crystal; space group; system; functional; remark; result; lab value
NaAlS2; #166; -; PET-OMAD-S (machine-learned potential); -; "lowest zone-center optical phonon frequency (negative if imaginary) 143.5 1/cm; average lattice thermal conductivity at 300 K 5.875 W m-1 K-1; phonon thermal conductivity κph in the plane normal to c at 300 K 7.342 W m-1 K-1; lattice thermal conductivity κL along c at 300 K 2.942 W m-1 K-1; mean phonon thermal conductivity κph at 300 K, excluding phonon-isotope scattering 5.900 W m-1 K-1"; -
Hf2N2Se; #71; -; WC; doubtful: it includes the strain energy of another functional's geometry; structural energy difference relative to the P63/mmc form 71.20 meV/atom; -
HfGa5; #65; on the lattice of HfAl5; r2SCAN; -; "average nearest-neighbour interatomic distance 2.813 Å; mean bond length between the Ga site and its 12 nearest neighbours 2.870 Å"; -
Li2Pd3Zn; P4/mmm; -; r2SCAN; -; enthalpy of formation -0.5 eV atom⁻¹; -
HfTiTe4; #44; -; PBEsol; -; volume 28 Å^3/atom; -
TaIrGe; P-6m2; -; mBEEF; -; density of states within about 0.2 eV of the Fermi energy 0.253 states/eV per atom; -
MgY3N; #221; -3% biaxial strain in the (001) plane; HSE06; -; "strain energy Es 19.62 meV/atom; average in-plane normal stress (+ tensile, − compressive) -5.073 GPa"; -
wurtzite GaP; P63mc; +1.5% biaxial strain in the (11-20) plane; PBEsol; doubtful; static relative permittivity 13; unstrained GaP (zincblende, F-43m): static permittivity 11.1 (300 K)
InGa3As2Sb2; #38; at 4 GPa; PBEsol; without LO-TO splitting; highest-frequency Γ mode without LO–TO splitting 252 1/cm; -
cubic CaSiO3 perovskite; -; +4.5% biaxial strain in the (110) plane; LDA; -; volume 10 Å^3/atom; unstrained CaSiO3 (P-1): volume 12.18 Å³/atom (diffraction)
CdZnGe2Bi4; I-4; -4.5% biaxial strain in the (001) plane; PBEsol; -; volume 32 Å^3/atom; -
InGa5As6; #115; -; HSEsol; -; computed band gap 1.0 eV; -